Compound  Space group  System  Method  Volume [Å^3/atom]  measured
Zr$_3$GeO$_8$  Pmmm  -  DFT (r2SCAN)  12.1  Zr3GeO8 (I-42m): volume = 10.91 Å³/atom (diffraction)
Ga$_3$InAs$_4$  Cm  -  optB88-vdW  25.6  -
NaClF$_2$  R$\bar{3}$m  -  SevenNet-l3i5 (machine-learned potential)  17.8  -
AlGaO$_2$  R$\bar{3}$m  -1.2% [1$\bar{1}$00] uniaxial strain  DFT-PBEsol  10.3  -
Hf$_2$BSe MAX phase  -  -  SevenNet-0 (machine-learned potential)  16.4  -
Ca2PtAuN  P4/mmm  -  DFT-PBEsol  18.7  -
zinc-blende SnGe  -  (001) biaxial strain, ε = +3%  DFT (LDA)  28.6  -
SnSi$_6$C$_2$Ge$_5$  R3m  -  DFT (r2SCAN)  18.9  -
Ta$_2$Zr$_2$SiGe  Cmcm  -  r2SCAN+D3(BJ)-ATM  18.2  -
beta-niobium subcarbide  P$\bar{3}$1m  -  AM05  13.7  -
La$_2$MgSiO$_6$  R$\bar{3}$  -  MACE-MPA-0 (machine-learned potential)  11.3  -
NbS$_2$F$_2$  P$\bar{1}$  -  SevenNet-l3i5+D3(BJ) (machine-learned potential)  16.9  -